DFT results

Formula	Space group	System	observed	Method	Remark	Theoretical band gap [eV]
NbAs<sub>2</sub> (niobium diarsenide)	C2/m	-	band gap = 0 eV (a metal, no gap)	SCAN	-	0.00
Bi<sub>2</sub>O<sub>2</sub>Se (bismuth oxyselenide)	I4/mmm	-	-	revPBE0	-	1.86
GaAlO<sub>3</sub>	Pnma	-	GaAlO3 (alloy, R-3c): band gap = 6.45 eV (film, XPS energy-loss onset)	DFT-HSE06	-	4.61
C6H7N3O3	P21/c	-	-	HSE06+D3(BJ)	-	4.16
NbWPd<sub>8</sub>	P4/m	-	-	optB88-vdW	-	0.00
NbV3CN3	P3m1	-	-	TPSS	-	0.00
Lu<sub>3</sub>O<sub>4</sub>At	P4/mmm	-	-	DFT-HSE06	-	2.76
rhombohedral Lu6MoO12	R-3	on the lattice of Y6MoO12	-	rMS-RPBEl	-	2.41
BaSrCdP₂	Cmc2₁	on the lattice of BaSrZnP2	-	PBEsol+D3(BJ)	-	0.85
N-niobium pentoxide	-	-1.5% biaxial strain parallel to (100)	unstrained Nb2O5 (orthorhombic, Pbam): band gap = 3.5 eV	HISS	-	4.02
C26H12S8	P-1	-	-	HSE06+D3(BJ)	doubtful: the cell may not be fully relaxed	2.11
BeCd<sub>2</sub>Te<sub>3</sub>	Cmc2<sub>1</sub>	-	-	DFT-HSE06	-	2.25
Pt<sub>2</sub>Al	Pnma	+2.4% biaxial strain parallel to (010)	-	DFT-HSE06	-	0.00
Ba<sub>3</sub>ZnTaNbO<sub>9</sub>	P3m1	-	-	DD-PBE0	-	4.97
AgYS2	R3m	-	-	DFT-r2SCAN	-	2.05
ordered In₀.₁Ga₀.₁Al₀.₈As₀.₄P₀.₆	Pm	-0.75% biaxial strain in the (001) plane	-	DFT-HSE06	-	1.99